DFT results

Formula  Symmetry  Functional  Remark  Result  experiment
Heusler MnCo2Sb  Fm-3m  DFT-PBE  doubtful  average DOS within approximately ±0.2 eV of the Fermi level 0.304 states/eV per atom; spin polarization near the Fermi level 50.68 %  -
Mo2CuAl  P4/mmm  DFT-PBE  -  average DOS within approximately ±0.2 eV of the Fermi level 0.503 states/eV per atom; mean carrier speed at the Fermi energy 5.508 10⁵ m/s; unscreened plasma energy averaged over polarisation directions 5.872 eV; in-plane Drude plasma frequency 6.407 eV; bare c-axis plasma frequency ω_p,c 4.620 eV; ⟨ρλ⟩ (orientational average) 9.491 10⁻¹⁶ Ω m²  -
Cd2MgF6  P-3m1  DFT (LDA)  -  elastic stiffness coefficient c33 169.2 GPa; elastic stiffness coefficient c44 57.97 GPa; polycrystalline Poisson's ratio ν (Hill average) 0.376; isotropic aggregate V_P 5.443 km s⁻¹; polycrystalline shear wave velocity 2.428 km s⁻¹; Debye characteristic temperature from elastic data 360.1 K  -
cubic SrTiO3  Pm-3m  SevenNet-l3i5 (machine-learned potential)  without LO-TO splitting  maximum zone-center phonon frequency (no LO-TO splitting) 505 cm-1  highest zone-centre phonon = 546 cm⁻¹ (cubic perovskite, earlier experimental reports)
As4N3F3  C2/m  DFT-PBEsol  doubtful  ΔH_f -0.37 eV per atom  -
HfTiN2  C2  PET-MAD-S 1.6 (machine-learned potential)  -  Voigt–Reuss–Hill shear modulus 137.7 GPa; Young's modulus (Voigt–Reuss–Hill average) 345.1 GPa; polycrystalline Poisson's ratio ν (Hill average) 0.253; isotropic aggregate V_P 6.487 km s⁻¹; polycrystalline shear wave velocity 3.729 km s⁻¹; Debye characteristic temperature from elastic data 560.1 K  -
Sc2CrSiN4  P-6m2  DFT-PBE  -  ρ 4.102 g/cc; average nearest-neighbor distance 1.997 Å; unit cell dimension a 3.646 Å; c-axis lattice parameter 7.950 Å; ⟨d_NN⟩ (Cr site, 3-fold coordination) 2.105 Å  -
Sr2MnBiO6  Fm-3m  PET-OMat-S (machine-learned potential)  -  average volume per atom 13.8 Å^3/atom  -